Formula; Space group; Case; Theory; Result; measured
SrCaF4; P4/mmm; -; GGA-PBEsol; "density 3.850 g/cm³; mean distance to the nearest neighbour 2.400 Å"; -
Cs2SnI6; Fm-3m; -; MACE-MPA-0+D3(BJ) (machine-learned potential); bulk modulus 12 GPa; -
K2Sb2Al2O7; P-3m1, trigonal; strained +2.4% in shear between [1-100] and [0001]; r²SCAN+D3(BJ)-ATM; static permittivity 7.0; -
AlScO3; I4/mcm, tetragonal; pressurized to 3 GPa; rigid-ion Morse (force field); volume 9.7 Å³ per atom; AlScO3 (Pnma) at ambient pressure: volume = 9.30 Å³/atom (283 K, diffraction)
wurtzite MgTe; -; (0001) in-plane biaxial strain of -4.5%; GGA-PBEsol; "lowest optical phonon at the zone centre (negative if imaginary) 29.29 cm⁻¹; mean electronic relative permittivity 5.687; long-wavelength refractive index (mean over directions) 2.385; birefringence (extraordinary less ordinary index) 0.036"; -
rutile-type NiF2; -; -; GGA-PBEsol; volume 10.9 Å³ per atom; volume = 11.11 Å³/atom (diffraction)
WSeTe; -; sheet; LAK; electron affinity 3.59 eV; -
PtHfS4; P2/m, monoclinic; -; rev-vdW-DF2; volume 20.3 Å³ per atom; -
Hf2SrBaO6; P4/mmm, tetragonal; (110) in-plane biaxial strain of -1.6%; PBE0@PBE; calculated smallest direct gap 6.390 eV; -
W2NbTaSi8; Cmm2, orthorhombic; ordering with Cmm2 symmetry, 50% of pairs unlike; GGA-PBEsol; "lattice constant a 4.579 Å; lattice constant b 7.981 Å; lattice constant c 9.143 Å; density 8.609 g/cm³; mean distance to the nearest neighbour 2.632 Å"; -
MoTeSe; R3m, rhombohedral; (0001) in-plane biaxial strain of +3%; PBE+D3(BJ); "energy relative to the unstrained cell 20.32 meV/atom; mean in-plane stress, positive in tension 4.952 GPa"; -
AuLiTe; Fddd, orthorhombic; +3% strain applied along the [010] axis; GGA-PBE; "energy relative to the unstrained cell 0.959 meV/atom; uniaxial stress, positive in tension 0.393 GPa"; -